HfNb2C3 (Immm) was studied in r2SCAN meta-GGA (remark: metallic, and in good metals electrons carry most of the heat), where its electronic thermal conductivity by Wiedemann Franz at 300 K equals 31 W/(m K), its bulk over shear modulus equals 1.38, its longitudinal sound speed equals 7.74 km/s, its transverse sound speed equals 4.70 km/s, its mean sound speed equals 5.20 km/s, its Debye temperature equals 683 K and its minimum lattice thermal conductivity equals 1.9 W/(m K).

Within HSE06 hybrid DFT, C12H24Br2CaN6O7 (C2) is found to have a calculated band gap of 5.65 eV.

Heusler YAu2In (Fm-3m) was studied in r2SCAN meta-GGA, where its mean Bader basin volume (Y) equals 14.5 Å³, its mean Bader basin volume (Au) equals 25.1 Å³ and its mean Bader basin volume (In) equals 19.4 Å³.

Within r2SCAN meta-GGA, Sr3In2Ge (Cmcm) is found to have a colour CIELAB (L*) of 74, a colour CIELAB (a*) of -1, a colour CIELAB (b*) of 0.00 and a colour CIELAB (C*) of 1.

KFeMo2O8 (C2/c) was studied in r2SCAN+U, where its net moment equals 0.00 μB per atom.

Within r2SCAN meta-GGA, Co5Ni4 (I4/mmm) is found to have a site moments (Ni) of 0.70 μB.

Within r2SCAN+rVV10 shifted to the HSE06 gap, BaLuCuSe3 (Cmcm) is found to have a refractive index at long wavelengths of 2.57, an electronic permittivity of 6.60, a refractive index at 589 nm of 2.76, a birefringence at long wavelengths of 0.071, a birefringence at 589 nm of 0.089 and an onset of direct absorption at 1 per μm of 2.55 eV.

Within r2SCAN+rVV10, CoGeOS (P21/m) (remark: elastically unstable) is found to have a density of 4.37 g/cm³.

Sr2Cu4GeP3 (P-4m2) was studied in r2SCAN meta-GGA, where its mean Bader basin volume (Sr) equals 17.0 Å³, its mean Bader basin volume (Cu) equals 13.6 Å³, its mean Bader basin volume (Ge) equals 18.8 Å³ and its mean Bader basin volume (P) equals 21.2 Å³.

MgHf3N4 (Pm-3m) was studied in r2SCAN meta-GGA, where its mean interband ε2 from 800 to 2500 nm equals 0.36.

LaCeAl2O6 (R32) was studied in r2SCAN+U, where its electron density of states mass equals 42 m_e, its effective density of conduction states at 300 K equals 6.8e+21 per cm³, its distance to the next conduction band of its spin equals 0.00 eV, its distance to the conduction bottom of the other spin equals 0.29 eV, its hole density of states mass equals 14 m_e and its effective density of valence states at 300 K equals 1.3e+21 per cm³.

Sc6Co5Al (Immm) was studied in r2SCAN meta-GGA, where its site moments (Al) equals -0.05 μB.

Within r2SCAN+U, Cs2MnO4 (Cc) is found to have a volume of 21.4 Å³ per atom. As measured, Cs2MnO4 (Pnma) has a volume of 20.99 Å³/atom (diffraction).

Within r2SCAN meta-GGA, Y4Ni3Si (Pmm2) is found to have a colour CIELAB (L*) of 81, a colour CIELAB (a*) of -2, a colour CIELAB (b*) of 7 and a colour CIELAB (C*) of 8.

CsRbFe2Br8 (P-1) was studied in HSE06 hybrid DFT, where its calculated band gap equals 3.08 eV.

La5YCu6 (Immm) was studied in r2SCAN meta-GGA, where its mean Bader basin volume (La) equals 24.1 Å³, its mean Bader basin volume (Y) equals 17.0 Å³ and its mean Bader basin volume (Cu) equals 24.4 Å³.

Within r2SCAN meta-GGA, La2PdCu (Amm2) is found to have a permittivity at 633 nm (ε1) of -3.8 and a permittivity at 633 nm (ε2) of 14.

PtRuO4 (I41md) was studied in r2SCAN meta-GGA, where its nearest neighbours (Ru–O) equals 1.96 Å and its nearest neighbours (Pt–O) equals 1.99 Å.

Within r2SCAN+rVV10, C18H10Cl2O2S2 (P-1) is found to have an electrons per atom (filled shells, C 2p) of 2.6, a band centre from the valence band top (filled shells, C 2p) of -5.20 eV, an electrons per atom (filled shells, H 1s) of 0.7, a band centre from the valence band top (filled shells, H 1s) of -5.45 eV, an electrons per atom (filled shells, O 2p) of 4.5 and a band centre from the valence band top (filled shells, O 2p) of -3.71 eV.

Within r2SCAN meta-GGA, NaTaTeO6 (P-31c) is found to have a mean Bader basin volume (Na) of 9.0 Å³, a mean Bader basin volume (Ta) of 9.2 Å³, a mean Bader basin volume (Te) of 8.6 Å³ and a mean Bader basin volume (O) of 15.8 Å³.

zinc-blende CoN was studied in r2SCAN meta-GGA, where its electrons per atom (filled shells, Co 3d) equals 7.4, its band centre from the Fermi level (filled shells, Co 3d) equals -2.92 eV, its electrons per atom (filled shells, N 2p) equals 4.1 and its band centre from the Fermi level (filled shells, N 2p) equals -5.68 eV.

Within r2SCAN meta-GGA, LaRh4Sn (F-43m) is found to have a mean Bader charge (La) of 1.43 e, a mean Bader charge (Rh) of -0.46 e and a mean Bader charge (Sn) of 0.41 e.

Ni2PdP (Cmcm) was studied in r2SCAN meta-GGA, where its field gradient Vzz (Ni) equals -3.00 ×10²¹ V/m², its field gradient's asymmetry (Ni) equals 0.10, its quadrupole coupling size (Ni) equals 11.7 MHz, its highest NQR line (Ni) equals 5.88 MHz, its field gradient Vzz (P) equals -2.19 ×10²¹ V/m² and its field gradient's asymmetry (P) equals 0.91.

Sr4As2O (I4/mmm) was studied in GW (G₀W₀@r2SCAN), where its calculated band gap equals 2.40 eV.